First-principles data

| crystal | space group | system | theory | remark | theoretical band gap [eV] | observed |
|---|---|---|---|---|---|---|
| chalcopyrite silver selenogallate | I-42d, No. 122 | - | PBE0@PBE | - | 1.96 | band gap 1.8 eV (chalcopyrite, 298 K, direct) |
| WMo3SeS5Te2 | Pm | - | HSE06@PBE | - | 0.96 | - |
| ordered In0.5Ga0.5P0.75As0.25 | R3m, No. 160 | (11-20) surface plane, thickness t = 10.2 Å | DFT-HSE06 | - | 1.61 | - |
| GaBP2 | R3m | (11-20) surface, 5.2 Å film | HSE06@PBE | - | 0.92 | - |
| B2NP | P3m1, No. 156 | (11-20) surface plane, thickness t = 8.6 Å | HSE06@PBE | - | 1.64 | - |
| FeOCl-type hafnium chloronitride | - | 2D sheet, 1L | DFT (LDA) | - | 2.15 | bulk HfNCl (β, R-3m): band gap 3.5 eV (indirect, approximate) |
| zinc-blende cadmium monosulfide | - | (110) surface plane, thickness t = 10.3 Å | DFT-PBEsol | - | 1.53 | bulk CdS (cubic, F-43m): band gap 2.48 eV |
| thenardite (Na2SO4) | Fddd | (001) surface, 9.3 Å film | HSE06@PBE | - | 6.56 | - |
| 2H-aluminum monophosphide | - | - | DFT-HSE06 | - | 2.71 | AlP (zincblende, F-43m): band gap 2.4 eV (indirect) |
| ordered W0.5Mo0.5Se2 | Pmma, No. 51 | 2D sheet, 1L | PBE0@PBE | - | 2.77 | W0.5Mo0.5Se2 (monolayer, P63/mmc): optical gap 1.57 eV (monolayer, 300 K, photoluminescence) |
| GaAlO3 | Pmn21, No. 31 | - | HSEsol | - | 4.24 | GaAlO3 (alloy, R-3c): band gap 6.45 eV (film, XPS energy-loss onset) |
| Ba3Al2Si2 | - | thin (010)-oriented layer, slab thickness of about 10 Å | DFT-PBE | - | 0.00 | - |
| LaB2O4Cl | P-1, No. 2 | - | HSE06@PBE | - | 7.25 | - |
| TiSiO4 (titanium orthosilicate) | Cmmm, No. 65 | - | HSEsol | - | 2.59 | - |
| SrCaTi2O6 | I-42m | - | GLLB-SC | - | 4.31 | - |
| ordered InAs0.5Sb0.5 | R3m, No. 160 | - | HSE06+D3(BJ)-ATM | - | 0.00 | InAs0.5Sb0.5 (alloy, zinc blende, F-43m): band gap 0.11 eV (film, 5 K, magneto-infrared transmission) |
| rock-salt indium mononitride | - | (001) surface plane, thickness t = 9.4 Å | DFT-PBEsol | - | 0.00 | bulk InN (P63mc): band gap 0.7 eV (approximate) |
| HfSiO4 | I41/amd | (110) surface, 11.7 Å film | PBE0@PBE | - | 7.04 | bulk HfSiO4 (amorphous): band gap 6.0 eV |
| ordered AlSe0.5S0.5 | P3m1, No. 156 | 2D sheet, 2 monolayers | PBEsol+D3(BJ) | - | 1.60 | - |
| InGa2As3 | Imm2, No. 44 | - | DFT (LDA) | doubtful: the gap is so narrow that the bands may be crossed or inverted | 0.07 | - |
| ScCd3 | P63/mmc | (0001) surface, 9.8 Å film | DFT-PBEsol | - | 0.00 | - |
| PbCdSeTe | R3m, No. 160 | (11-20) surface plane, thickness t = 8.5 Å | DFT-HSE06 | - | 1.67 | - |
| scacchite (manganous chloride) | - | 2D sheet, 3 monolayers | DFT (LDA) | not the ground state | 1.24 | - |
| LiI (lithium iodide) | - | thin (110)-oriented layer, thickness ~10 Å, Ag replacing the outermost Li atoms | HSE03 | - | 2.62 | - |
| ordered Mg0.5Zn0.5O | Pmc21, No. 26 | - | optB88-vdW | - | 2.28 | Mg0.5Zn0.5O (alloy): band gap 4.5 eV (film, metastable solid solution) |
| GeSiO4 | C2221 | (110) surface, 5.0 Å film | PBE0@PBE | - | 7.09 | - |
| Ge4Si | C2/m | (001) surface, 8.5 Å film, hydrogen-capped | DFT-PBEsol | - | 1.30 | bulk Ge0.8Si0.2 (diamond, random alloy, Fd-3m): band gap 0.85 eV (300 K) |
| Cd3SeS2 | Cmc21, No. 36 | (110) surface plane, thickness t = 6.3 Å | DFT-PBEsol | - | 1.95 | - |
| Ag2In | R3m, No. 160 | (11-20) surface plane, thickness t = 6.1 Å | DFT-PBE | - | 0.00 | - |
| TiSnO4 | Pmn21 | (100) surface, 9.2 Å film | DFT-PBEsol | - | 1.48 | - |
| ordered GaTe0.5Se0.5 | R3m, No. 160 | - | HSE06@PBE | - | 0.73 | GaTe0.5Se0.5 (alloy, monoclinic, C2/m): band gap 1.8 eV (nanostructure, photoluminescence) |
| LaGa2 | Imma, No. 74 | (001) surface plane, thickness t = 4.2 Å | r2SCAN+D3(BJ) | - | 0.00 | bulk LaGa2 (P6/mmm): band gap 0 eV (a metal, no gap) |